Calculated properties

| Formula | Symmetry | System | Functional | Remark | Result | measured |
|---|---|---|---|---|---|---|
| Fe5CoPd4 | Pmmm | - | r²SCAN | - | density of states within about 0.4 eV of the Fermi level 0.724 states/eV per atom; spin polarisation near the Fermi level -65.97 %; largest spin moment on one atom 3.316 μB | - |
| 3R-AgInO2 | - | Hg_In center, on 1 of 7 sublattice sites | PBEsol | - | largest spin moment on one atom 0.057 μB | - |
| MgAg6Al | P4/mmm | Va_Al (q = 0) center, periodic cell with 32 atoms | PBEsol | - | density of states within about 0.4 eV of the Fermi level 0.293 states/eV per atom | - |
| La2NBi | P4/nmm | (100) facet, 9.5 Å thick layer | HSE06 | - | ionization potential 3.13 eV | - |
| La2YScO6 | R3 | - | HSE12 | - | calculated widest gap near the Fermi level 5.867 eV; calculated gap between filled and empty levels 5.867 eV | - |
| MoFe3Co | P1 | - | r²SCAN | doubtful | bulk modulus 199 GPa | - |
| SrSnGeO5 | C2/c | In_Ge center, on 1 of 4 sublattice sites | PET-OMat-S (machine-learned potential) | - | substitution energy 2.94 eV | - |
| Ca3Ni7Ge2 | R-3m | - | HSEsol | - | volume 14.7 Å³/atom | - |
| RbInBiH | R3m | - | HISS | - | calculated widest gap near the Fermi level 0.617 eV; calculated gap between filled and empty levels 0.617 eV | - |
| In2HfCl2Br4 | C2/m | (001) facet, 6.0 Å thick layer | HSE06 | - | electron affinity 3.28 eV | - |
| CaLa3Te4 | Cmmm | Va_Te (q = 0) center (next to 2 Ca and 4 La), 32-atom supercell, referenced to the pure elements | PBEsol | - | formation energy 4.05 eV | - |
| Ca5LaN4 | C2/m | (100) facet, 15.2 Å thick layer | r2SCAN+SOC | - | calculated band gap 0.00 eV | - |
| Ru2CuAl3 | Pmma | (100) facet, 10.4 Å thick layer | r2SCAN+SOC | - | density of states within about 0.2 eV of the Fermi level 0.606 states/eV per atom | - |
| wurtzite CdO | P63mc | (11-20) surface, 7.2 Å film | PBEsol+D3 | - | calculated smallest direct gap 0.825 eV | CdO (Fm-3m): smallest direct gap = 2.26 eV (polycrystal, optical, degenerate n-type, annealed at 900 C, Burstein shifted, photocurrent spectroscopy) |
| YScRuAg | P4mm | B_i (q = 0) center, periodic cell with 32 atoms | PBEsol | - | density of states within about 0.4 eV of the Fermi level 0.602 states/eV per atom | - |
| ZrPd2O6 | P-31m | (11-20) facet, 5.1 Å thick layer | r2SCAN+D3(BJ) | - | electron affinity 6.33 eV | - |
| Co3Pt2Al | P4/mmm | (110) facet, 7.6 Å thick layer | r2SCAN+rVV10 | - | density of states within about 0.2 eV of the Fermi level 0.594 states/eV per atom; spin polarisation near the Fermi level -42.25 %; largest spin moment on one atom 2.284 μB | - |
| MgCe | Pm-3m | - | PBEsol+SOC | doubtful | magnetic moment 0.19 μB/atom | - |
| SnC7 | P-43m | - | r2SCAN+rVV10 | doubtful: it includes the strain energy of another functional's geometry | energy of mixing from Sn and C in the Fd-3m structure 1338 meV/atom | - |
| LaPd6Cu6 | C2/m | Va_Pd (q = 0) center (site 1 of 3), periodic cell with 26 atoms | r²SCAN | - | density of states within about 0.4 eV of the Fermi level 0.326 states/eV per atom | - |
| ZrTaC | C2/m | (110) surface, 12.1 Å film | PBEsol | - | surface energy 2.92 J/m2 | - |
| ZrS3 | P21/m | Bi substituting for Zr, 1 in 8 | HSE06+D3(BJ) | - | substitution energy 6.14 eV | - |
| Ti2MoPd | P4/mmm | Hf_Mo center, on 1 of 8 sublattice sites | HISS | - | density of states within about 0.4 eV of the Fermi level 0.452 states/eV per atom | - |
| NbW3Mo2 | Imma | (110) facet, 4.0 Å thick layer | rev-vdW-DF2 | - | density of states within about 0.2 eV of the Fermi level 0.928 states/eV per atom | - |
| YNiAu | P21/c | - | r²SCAN | - | formation energy -0.63 eV/atom | - |
| TeO2 | Fdd2 | (010) facet, 10.6 Å thick layer | HSE06 | - | calculated smallest direct gap 4.833 eV | bulk TeO2 (alpha-TeO2 (paratellurite), P41212): smallest direct gap = 3.79 eV (powder, diffuse reflectance spectroscopy) |
| NbPtPd4 | Cmmm | (100) facet, 3.9 Å thick layer | HSE06 | - | work function 4.82 eV | - |
| CdZnSeTe | I212121 | Bi_Se center (site 2 of 2), on 1 of 8 sublattice sites | r2SCAN+D4 | doubtful | net spin moment of the cell 0.333 μB; largest spin moment on one atom 0.079 μB | - |
| CoPd3Si4 | Pm | As_Si center (site 4 of 4), on 1 of 16 sublattice sites | r2SCAN+rVV10+SOC | - | density of states within about 0.4 eV of the Fermi level 0.276 states/eV per atom | - |
| ScAgGe | P-62m | (10-10) surface, 7.9 Å film | r²SCAN | - | density of states within about 0.2 eV of the Fermi level 0.513 states/eV per atom | - |
| W2IrPt | P4/mmm | (110) facet, 3.9 Å thick layer | r2SCAN+rVV10+SOC | - | surface energy 3.42 J/m2 | - |
| Zr3FeCu | C2/m | - | PET-OMat-S (machine-learned potential) | doubtful | volume 18.7 Å³/atom | - |